First-principles data

intermetallic PtAg4 (R-3m), substitutional Zn on the Ag site (next to 12 Ag), 1 in 28 by PET-MAD-S 1.6 (machine-learned potential) → energy of substitution -0.14 eV
C2Sn5Pb (Pmm2) by rev-vdW-DF2 (remark: doubtful: it includes the strain energy of another functional's geometry) → enthalpy of mixing ΔH_mix from the Pmmn end members CPb3 and CSn3 27.12 meV per atom
intermetallic YHf2Rh3 (P4/mmm), (1 1 0) slab, 9.1 Å film by HISS (remark: doubtful: it includes the strain energy of another functional's geometry) → surface energy γ 1.59 J/m^2
orthorhombic SiSe2 (Ibam), substitutional Ir on the Si site, 1 in 12 by r²SCAN+D3(BJ) → a-axis lattice constant 5.827 angstrom, length of lattice vector b 9.779 angstrom, cell parameter along the c axis 5.966 angstrom, mean dopant-site bond length (CN = 4) 2.350 angstrom, volume change per atom 1.040 %
In3GaAl2As2Sb4 (P1) by DFT (PBEsol) → median energy of optical transitions 2.976 eV, enthalpy of mixing ΔH_mix from the Cm end members Ga2AlAsSb2 and In2AlAsSb2 0.008 meV per atom
intermetallic Ir6Zn3Al2Ga (Cmmm) by OFR2 → density of states within about 0.4 eV of the Fermi energy 0.278 states/eV per atom
Hf2Al2Si2C5 (R3m), neutral antisite Si on the Al sublattice (3-fold site), 44-atom cell, from the pure elements by DFT (PBEsol) → ΔEf 1.24 eV
Ti2Ir6B (titanium iridium boride) (P4/mmm), substitutional Fe on the Ir site (13-fold site), 1 in 24 by r²SCAN+rVV10 → density of states within about 0.4 eV of the Fermi energy 0.357 states/eV per atom, spin polarization P close to the Fermi level -1.43 %, net μ_spin per cell 1.451 Bohr magnetons, largest local magnetic moment (spin contribution) 2.140 Bohr magnetons
intermetallic Mo3Cr (P4/mmm), (1 1 0) slab, 6.5 Å film by HISS → work function 4.76 eV
AcHO2 (P21/m), (1 0 0) slab, 8.7 Å film by TASK → ionization potential 4.30 eV
intermetallic Hf3ZnGa3 (C2/m), (1 0 0) slab, 9.5 Å film by HISS (remark: doubtful: it includes the strain energy of another functional's geometry) → surface energy γ 1.95 J/m^2
intermetallic NbRhCo4 (F-43m), substitutional Fe on the Co site, 1 in 16 by hybrid DFT (HSE06) (remark: doubtful: the cell isn't fully relaxed) → density of states within about 0.4 eV of the Fermi energy 0.378 states/eV per atom, spin polarization P close to the Fermi level -30.06 %, net μ_spin per cell 32.35 Bohr magnetons, largest local magnetic moment (spin contribution) 3.307 Bohr magnetons
RbAg2PS2Se2 (C2), substitutional Zn on the Ag site, 1 in 8 by TPSSh → calculated maximum gap around the Fermi energy 0.906 eV, calculated electronic gap between occupied and empty levels 0.906 eV, net μ_spin per cell 1 Bohr magnetons, largest local magnetic moment (spin contribution) 0.251 Bohr magnetons
La5FeAg2 (Pbam), (010) surface, 6.1 Å film by MS-PBEl (remark: doubtful) → density of states within about 0.2 eV of the Fermi energy 1.029 states/eV per atom
Cs2ZnSnTe2Se2 (C2) by DFT-LDA → V/N 32.9 Å^3/atom
Zn2PN3 (Cmc21) by GW (G₀W₀@r²SCAN) → calculated maximum gap around the Fermi energy 4.321 eV, calculated electronic gap between occupied and empty levels 4.321 eV; vs measured: band gap 4.2 eV (powder, N K-edge X-ray emission and absorption spectroscopy)
intermetallic InSn2, (001)-cut slab, about 7 Å thick, with Si for the outermost Sn by DFT (PBEsol) (remark: doubtful) → work function 4.67 eV
intermetallic Rh2NiAl (P4/mmm), neutral antisite Ni on the Al sublattice, 32-atom cell by DFT (PBEsol) → density of states within about 0.4 eV of the Fermi energy 1.163 states/eV per atom, spin polarization P close to the Fermi level -5.08 %, net μ_spin per cell 1.146 Bohr magnetons, largest local magnetic moment (spin contribution) 0.569 Bohr magnetons
intermetallic Ir3Pt (R-3m) by DFT-LDA → density of states within about 0.2 eV of the Fermi energy 1.114 states/eV per atom, mean carrier speed at the Fermi energy 5.176 10⁵ m/s
Ga4AlAsSb4 (Imm2), neutral antisite As on the Ga sublattice (site 2 of 4), 50-atom cell by hybrid DFT (HSE06) → calculated maximum gap around the Fermi energy 0.484 eV, calculated electronic gap between occupied and empty levels 0.484 eV
intermetallic LaScNi2Sn2 (P-3m1), (10-10) slab, 15.3 Å film by PET-OMAD-S (machine-learned potential) → surface energy γ 1.47 J/m^2
intermetallic FePt4Ni4 (I4/mmm), neutral Ni vacancy, 27-atom cell by DFT (r2SCAN) → density of states within about 0.4 eV of the Fermi energy 0.746 states/eV per atom, spin polarization P close to the Fermi level -46.75 %, net μ_spin per cell 23.02 Bohr magnetons, largest local magnetic moment (spin contribution) 3.388 Bohr magnetons
La2RuN3 (lanthanum ruthenium nitride) (Immm) by DFT (r2SCAN) → a-axis lattice constant 3.679 angstrom, length of lattice vector b 3.801 angstrom, cell parameter along the c axis 13.22 angstrom
Sr2Zn3O5 (strontium zinc oxide) (Immm), (0 1 0) slab, 4.2 Å film by DFT (PBEsol) → ionization potential 4.93 eV